Simulation summary

- HfSnS4 [I-4, tetragonal]: DFT-PBEsol static dielectric constant 9
- CdZnS2 [P-4m2, tetragonal], (001) biaxial strain, ε = +1.2%: SCAN volume 22 Å³ per atom
- zinc-blende GaP [F-43m, cubic], P = 0.5 GPa: DFT-PBEsol hole mass (harmonic mean over directions) 0.209 m_e; vs expt.: GaP (F-43m) at ambient pressure: hole mass = 0.6 m_e (weighted average)
- L10 AuCu [P4/mmm]: DFT-PBEsol bulk modulus 175 GPa; vs expt.: AuCu (alloy, Fm-3m): bulk modulus = 163 GPa ((C11+2C12)/3 from measured elastic constants)
- cubic Rb2Te: PET-OMAD-S (machine-learned potential) elastic Debye temperature 120.7 K
- cubic SrCl2, P = 3 GPa: revPBE+D3 volume 28 Å³ per atom; vs expt.: SrCl2 (Fm-3m) at ambient pressure: volume = 28.30 Å³/atom (diffraction)
- rock-salt SnAs [Fm-3m], +2% uniaxial strain along [001]: DFT-PBEsol density 6.801 g/cm³, mean distance to the nearest neighbour 2.849 Å, shortest distance from Sn to its first shell of neighbours 2.849 Å, longest distance from Sn to its first shell of neighbours 2.913 Å, mean transverse strain -0.261 %
- Ga2AlN3 [P3m1, trigonal], (0001) biaxial strain, ε = +1%: DFT-PBEsol lattice constant a 3.186 Å, lattice constant c 7.693 Å, density 5.119 g/cm³, mean distance to the nearest neighbour 1.927 Å, shortest distance from N to its first shell of neighbours 1.891 Å, longest distance from N to its first shell of neighbours 1.963 Å
- BN [F-43m, cubic], P = 4 GPa: GW (G0W0 from PBE) calculated smallest direct gap 11.10 eV; vs expt.: BN (hexagonal (layered), P63/mmc): smallest direct gap = 6.42 eV (film, 300 K, photocurrent excitation spectroscopy)
- BAl2As3 [Imm2, orthorhombic]: DFT-PBEsol lowest optical phonon at the zone centre (negative if imaginary) 88.78 cm⁻¹, mean lattice thermal conductivity at 300 K 53.04 W/(m K), mean lattice thermal conductivity at 300 K with a single isotope of each element 53.19 W/(m K)
- LuBi2O4Cl [P4/mmm]: DFT-PBEsol lowest optical phonon at the zone centre (negative if imaginary) 57.38 cm⁻¹, mean lattice thermal conductivity at 300 K 5.976 W/(m K), lattice thermal conductivity across the c axis at 300 K 8.400 W/(m K), lattice thermal conductivity along the c axis at 300 K 1.130 W/(m K), mean lattice thermal conductivity at 300 K with a single isotope of each element 6.001 W/(m K)
- CsCl-type LuAu, (001) biaxial strain, ε = +1.5%: PBE+D3(BJ) volume 22 Å³ per atom; vs expt.: unstrained LuAu (Pm-3m): volume = 21.35 Å³/atom (diffraction)
- β-cristobalite SiO2 [I-42d, tetragonal]: PET-MAD-S 1.6 (machine-learned potential) volume 15 Å³ per atom; vs expt.: SiO2 (P3221): volume = 12.54 Å³/atom (diffraction)
- IrPdSi2 [P4/mmm, tetragonal]: DFT-PBEsol density 10.95 g/cm³, mean distance to the nearest neighbour 2.591 Å, lattice constant a 2.920 Å, lattice constant c 6.312 Å, mean distance from the Ir site to its 8 nearest neighbours 2.582 Å
- fcc La: DFT-r2SCAN density of states within about 0.4 eV of the Fermi level 1.557 states/eV per atom
- rock-salt BaS, (111) biaxial strain, ε = -1.5%: DFT-PBEsol volume 31 Å³ per atom; vs expt.: unstrained BaS (Fm-3m): volume = 32.58 Å³/atom (diffraction)